{"compound": "Sr2GeO4", "space_group": "P21/m", "system": "at 2 GPa", "method": "DFT (PBEsol)", "atomic volume [Å³/atom]": 15.0}
{"compound": "Ga₃Sc₄Si₅", "space_group": "Cm, No. 8", "method": "DFT (PBEsol)", "atomic volume [Å³/atom]": 16.7}
{"compound": "NiSi₂", "space_group": "I4/mcm, No. 140", "experiment": "NiSi2 (Fm-3m): volume 13.17 Å³/atom (diffraction)", "method": "DFT (PBEsol)", "atomic volume [Å³/atom]": 12.2}
{"compound": "O₂Sn", "space_group": "Pbca, No. 61", "experiment": "O2Sn (P42/mnm): volume 11.91 Å³/atom (diffraction)", "method": "CAM-B3LYP", "atomic volume [Å³/atom]": 11.3}
{"compound": "AgMgZnGaS4", "space_group": "I-4", "method": "hybrid DFT (HSE06)", "atomic volume [Å³/atom]": 21.5}
{"compound": "BiGa", "space_group": "Fm-3m, No. 225", "method": "HISS", "atomic volume [Å³/atom]": 25.7}
{"compound": "O₄Pb₂Si", "space_group": "I4/mmm, No. 139", "experiment": "O4Pb2Si (C2): volume 16.01 Å³/atom (diffraction)", "method": "WC", "atomic volume [Å³/atom]": 12.7}
{"compound": "NiAs-type BaO", "system": "uniaxial strain ε = +1.2% along [1-100]", "method": "WC", "atomic volume [Å³/atom]": 20.3}